We ran r2SCAN on La2Rh2Au (space group P2/m) and found that its a-axis lattice constant is 3.982 Å, its b is 3.897 Å, its c-axis length is 7.734 Å, its density ρ is 9.741 g cm⁻³, its average nearest-neighbour interatomic distance is 2.783 Å and its average distance d_avg from Rh to the 7 nearest atoms is 2.839 Å.
We ran r2SCAN on tetragonal AgCuHgGeS4 (space group I-4) and found that its a-axis lattice constant is 5.634 Å and its c-axis length is 10.79 Å.
When Ag_Pt in tetragonal PtAu2Zn (space group I-4m2) (site fraction 1/8) is calculated with PBEsol, the a-axis lattice constant is 3.983 Å, the c-axis length is 7.916 Å, the average bond length at the dopant site (12 nearest neighbors) is 2.834 Å and the change in average atomic volume is 0.393 %.
We ran r2SCAN on cubic TaO (space group Pm-3m) and found that its a-axis lattice constant is 4.208 Å.
We ran r2SCAN on Pd_Ni (11-fold site) in orthorhombic YNi2Zn (space group Pmma) (Pd doping level: 25%) and found that its a-axis lattice constant is 5.006 Å, its b is 4.030 Å, its c-axis length is 6.623 Å, its average bond length at the dopant site (11 nearest neighbors) is 2.682 Å and its change in average atomic volume is 5.078 %.
When monoclinic Ti5Nb5Si6 (space group Cm) is calculated with r2SCAN, the a-axis lattice constant is 7.396 Å, the b is 13.19 Å and the c-axis length is 5.100 Å.
We ran r2SCAN on Sn substituting for Cr in KCrO2 (space group C2/m) (1 in 8) and found that its a-axis lattice constant is 5.371 Å, its b is 3.099 Å, its c-axis length is 6.236 Å, its average bond length at the dopant site (6 nearest neighbors) is 2.203 Å and its change in average atomic volume is 3.635 %.
We ran r2SCAN on Si_In (4-fold site) in tetragonal In3O4 (space group I41/amd) (site fraction 1/12) and found that its a-axis lattice constant is 6.513 Å, its c-axis length is 9.424 Å, its average bond length at the dopant site (4 nearest neighbors) is 1.691 Å and its change in average atomic volume is -0.061 %.
When monoclinic HfTi4NbN6 (space group Pm) is calculated with r2SCAN, the a-axis lattice constant is 5.299 Å, the b is 3.054 Å and the c-axis length is 7.480 Å.
When O substituting for F (next to 1 Sc) in ScAg2CoF7 (space group Imma) (1 in 28) is calculated with r2SCAN (remark: not the ground state), the a-axis lattice constant is 7.444 Å, the b is 10.54 Å, the c-axis length is 7.768 Å and the average distance from the dopant site to its nearest neighbor is 1.954 Å.
When a film, in (110) orientation, of Ir4Zn5 (approx. thickness: 11 Å, orientation: {100} (parent cubic basis)) is calculated with PBEsol, the a-axis lattice constant is 3.873 Å, the b is 11.24 Å, the average nearest-neighbour interatomic distance is 2.576 Å and the vertical height h between the lowest and highest atoms is 9.946 Å.
We ran r2SCAN on Cd substituting for Sc in Sc3GaO6 (space group R-3) (1 in 12) and found that its a-axis lattice constant is 8.803 Å, its c-axis length is 10.27 Å, its average bond length at the dopant site (6 nearest neighbors) is 2.244 Å and its change in average atomic volume is 1.079 %.
We ran PBEsol on Ba_La in monoclinic LaY5N6 (space group C2/m) (site fraction 1/4) and found that its a-axis lattice constant is 6.050 Å, its b is 10.49 Å, its c-axis length is 6.039 Å, its average bond length at the dopant site (6 nearest neighbors) is 2.653 Å and its change in average atomic volume is 0.771 %.
We ran r2SCAN on Y_Sc (site 3 of 3) in monoclinic Sc5S6 (space group C2/m) (site fraction 1/15) and found that its a-axis lattice constant is 6.384 Å, its b is 11.04 Å, its c-axis length is 6.400 Å, its average bond length at the dopant site (6 nearest neighbors) is 2.672 Å and its change in average atomic volume is 1.548 %.
We ran r2SCAN on Pt_Rh in cubic Zr6RhSn (space group Pm-3) (site fraction 1/4) and found that its a-axis lattice constant is 5.524 Å, its average bond length at the dopant site (12 nearest neighbors) is 3.075 Å and its change in average atomic volume is 0.075 %.
When a (0001) film of MnAu3 (about 9 Å thick) is calculated with PBEsol (remark: not the ground state), the a-axis lattice constant is 5.686 Å, the average nearest-neighbour interatomic distance is 2.800 Å and the vertical height h between the lowest and highest atoms is 7.111 Å.
We ran r2SCAN on As_S (site 2 of 3) in orthorhombic HgZn5S3Se3 (space group Pmm2) (site fraction 1/6) and found that its a-axis lattice constant is 3.945 Å, its b is 3.962 Å, its c-axis length is 17.15 Å, its average bond length at the dopant site (4 nearest neighbors) is 2.406 Å and its change in average atomic volume is 1.118 %.
We ran HSE06 on tetragonal Ga4PAs2Sb (space group P-42m) and found that its a-axis lattice constant is 5.746 Å and its c-axis length is 5.742 Å.
We ran r2SCAN on Sb_As (site 4 of 4) in monoclinic In4GaPAs4 (space group Cm) (Sb doping level: 25%) and found that its a-axis lattice constant is 14.21 Å, its b is 4.290 Å, its c-axis length is 10.53 Å, its average bond length at the dopant site (4 nearest neighbors) is 2.753 Å and its change in average atomic volume is 4.600 %.
We ran r2SCAN on SnGe2Si5 (space group P3m1) and found that its a-axis lattice constant is 3.964 Å and its c-axis length is 26.34 Å.
When AgAlSTe (space group Cc) is calculated with HSE06, the a-axis lattice constant is 8.567 Å, the b is 8.589 Å, the c-axis length is 6.872 Å, the density ρ is 4.760 g cm⁻³, the average nearest-neighbour interatomic distance is 2.437 Å and the lattice angle β of the conventional cell is 125.6 deg.
We ran HSE06 on Sn_Cr in triclinic CrVMoO7 (space group P-1) (site fraction 1/4) and found that its a-axis lattice constant is 5.563 Å, its b is 6.718 Å, its c-axis length is 7.880 Å, its average bond length at the dopant site (6 nearest neighbors) is 2.042 Å and its change in average atomic volume is 2.790 %.
When orthorhombic Nb3B4 (space group Immm) is calculated with r2SCAN, the a-axis lattice constant is 3.143 Å, the b is 3.305 Å, the c-axis length is 14.09 Å, the density ρ is 7.303 g cm⁻³, the average nearest-neighbour interatomic distance is 2.071 Å and the average distance d_avg from Nb to the 7 nearest atoms is 2.429 Å. In the lab, Nb3B4 (Immm) shows a = 3.137, b = 3.305, c = 14.82 Å (diffraction, on the paper's own axes) and a density of 7.28 g/cm³ (orthorhombic, theoretical density from lattice).
When I_Te in Th3P4-type La3Te4 (site fraction 1/16) is calculated with r2SCAN, the a-axis lattice constant is 9.744 Å, the average bond length at the dopant site (9 nearest neighbors) is 3.604 Å and the change in average atomic volume is 0.816 %.
We ran PBEsol on monoclinic BaPdBiSb (space group P21/m) and found that its a-axis lattice constant is 4.914 Å, its b is 4.940 Å and its c-axis length is 9.755 Å.
When HfWC (space group P31m) is calculated with r2SCAN, the a-axis lattice constant is 5.403 Å and the c-axis length is 4.965 Å.
We ran r2SCAN on orthorhombic Sc2SbS (space group Pmmn) and found that its a-axis lattice constant is 3.904 Å, its b is 6.539 Å, its c-axis length is 6.866 Å, its density ρ is 4.618 g cm⁻³, its average nearest-neighbour interatomic distance is 2.721 Å and its average distance d_avg from Sb to the 6 nearest atoms is 2.901 Å.
When Ir_Rh (13-fold site) in tetragonal YSc2Rh3 (space group P4/mmm) (site fraction 1/12) is calculated with r2SCAN, the a-axis lattice constant is 3.251 Å, the c-axis length is 10.01 Å, the average bond length at the dopant site (13 nearest neighbors) is 3.003 Å and the change in average atomic volume is 0.026 %.
We ran r2SCAN on SrMgZn (space group P-6m2) and found that its a-axis lattice constant is 4.844 Å and its c-axis length is 4.326 Å.
When monoclinic Cu2HgPbS3Se (space group Cm) is calculated with r2SCAN, the a-axis lattice constant is 8.036 Å, the b is 8.075 Å, the c-axis length is 6.946 Å, the density ρ is 6.406 g cm⁻³, the average nearest-neighbour interatomic distance is 2.382 Å and the average distance d_avg from Pb to the 4 nearest atoms is 2.634 Å.
When Zr substituting for Ti in Ti2WAl (space group Fm-3m) (1 in 16) is calculated with r2SCAN, the a-axis lattice constant is 6.365 Å, the average bond length at the dopant site (8 nearest neighbors) is 2.817 Å and the change in average atomic volume is 1.305 %.
We ran r2SCAN on tetragonal Ti4CuSe8 (space group I-4m2) and found that its a-axis lattice constant is 7.369 Å and its c-axis length is 10.42 Å.